Computed values

Formula  Space group  Case  Method  Atomic volume [Å³/atom]  expt.
RbTlS  R3m  -  MS0  34.9  -
CdIr2Sn2  P-3m1  -  DFT-PBEsol  19.1  -
TiGaSb  P4/nmm  -  DFT-r2SCAN  19.2  -
ordered Ta0.5Nb1.5Ni  Amm2  -  r2SCAN+SOC  15.4  -
MgPb3Sn2Te6  C2/m  -  DFT-r2SCAN  32.6  -
Rb2AuCl  Cmcm  under uniaxial strain of -2.4% in the [010] direction  DFT-r2SCAN  36.1  -
Cd2Zn2STe3  P3m1  -  DFT-r2SCAN  29.5  -
CMo2  P-3m1  (10-10) biaxial strain, ε = +0.75%  DFT-PBEsol  12.4  -
TiCo5  P-62m  -  DFT-PBEsol  10.9  -
ScAl2N3  P-6m2  -  DFT-r2SCAN  11.1  -
YTeH  P-6m2  under uniaxial strain of -3.6% in the [0001] direction  MS-PBEl  19.3  -
cubic BaF2  Fm-3m  -0.8% biaxial strain in the (110) plane  optB88-vdW  19.6  unstrained BaF2 (Fm-3m): volume 19.86 Å³/atom (diffraction)
V6WO12  R-3  -  DFT-HSE06  10.1  -
AuSiAs  R3m  under uniaxial strain of -3% in the [11-20] direction  r2SCAN+SOC  22.1  -
Ti3IrGa5  P-62m  -  DFT-r2SCAN  15.7  -
15R-zinc(II) sulfide  R3m  (0001) biaxial strain, ε = +0.8%  DFT-PBEsol  19.4  unstrained ZnS (15-layer polytype, R3m): volume 19.85 Å³/atom (diffraction)